{"compound": "HfTa2Nb2C5", "space_group": "#44", "method": "PW91", "DOS near E_F (about ±0.4 eV) [states/eV per atom]": 0.315}
{"compound": "LuY(10-10) surface", "space_group": "#166", "system": "5.0 Å film", "method": "DFT (PBE)", "remark": "doubtful: it includes the strain energy of another functional's geometry", "surface energy σ [J/m²]": 1.14}
{"compound": "SrSi2(11-20) surface", "space_group": "#166", "system": "5.8 Å film", "method": "PET-MAD-S 1.6 (machine-learned potential)", "surface energy σ [J/m²]": 0.87}
{"compound": "Bi2Te3-type In2Te3", "method": "PBE+D3(BJ)", "cell volume per atom [Å³/atom]": 30.0, "experiment": "In2Te3 (F-43m): volume 35.18 Å³/atom (diffraction)"}
{"compound": "Nb5Se2S2", "space_group": "#12", "method": "PET-MAD-S 1.6 (machine-learned potential)", "cell volume per atom [Å³/atom]": 18.0}
{"compound": "TiRuSi", "system": "(001) film, about 7 Å thick (on the ordered crystal's own axes), with Pt for the outermost Si", "method": "DFT (PBEsol)", "DOS near E_F (about ±0.2 eV) [states/eV per atom]": 0.764}
{"compound": "α-CuInSe2(1 1 0) surface", "system": "10.2 Å film", "method": "DFT (PBEsol)", "ionisation energy [eV]": 5.01, "experiment": "CuInSe2 (I-42d): ionisation energy 5.65 eV (single crystal, (011) face, photoelectron spectroscopy)"}
{"compound": "TaW2MoN4", "space_group": "#164", "system": "vanadium substitutional on tantalum, 1 in 4", "method": "r2SCAN+rVV10", "remark": "doubtful: it includes the strain energy of another functional's geometry", "substitutional energy [eV]": -0.45}
{"compound": "ordered HgS0.5Te0.25Se0.25", "space_group": "#115", "system": "Se_Te (q = 0), 32-atom cell", "method": "DFT (PBEsol)", "mean radial displacement of the defect's first coordination shell (positive outward) [Å]": -0.114, "maximum host-atom displacement [Å]": 0.118}
{"compound": "hcp Sc(10-10) surface", "system": "14.4 Å film", "method": "DFT (PBEsol)", "DOS near E_F (about ±0.2 eV) [states/eV per atom]": 2.007}
{"compound": "TaN(11-20) surface", "space_group": "#187", "system": "4.4 Å film", "method": "DFT-LDA", "surface energy σ [J/m²]": 3.70}
{"compound": "W3GeSi5", "space_group": "#8", "system": "V_Si (q = 0) (site 2 of 5), 27-atom cell", "method": "DFT (PBE)", "DOS near E_F (about ±0.4 eV) [states/eV per atom]": 0.335}
{"compound": "Au3TaS2Te2", "space_group": "#35", "system": "Nb_Ta, under -0.8% of biaxial strain in the (010) plane (on the ordered crystal's own axes), 1 in 4", "method": "r2SCAN meta-GGA", "calculated largest energy gap near the Fermi level [eV]": 1.034, "calculated energy gap between occupied and unoccupied states [eV]": 1.034}
{"compound": "GeSi2N4", "space_group": "#9", "system": "V_N (q = 0) (site 4 of 4), 28-atom cell", "method": "DFT (PBEsol)", "total spin moment per cell [μB]": 1, "maximum local spin moment [μB]": 0.193}
{"compound": "ordered MgI1.25Br0.75", "space_group": "#8", "system": "two-dimensional structure, 1 layer", "method": "HSE06@PBE", "ionisation energy [eV]": 7.05}
{"compound": "ordered In0.5Ga0.5ScO3", "space_group": "#8", "method": "MACE-MPA-0 (machine-learned potential)", "cell volume per atom [Å³/atom]": 13.1}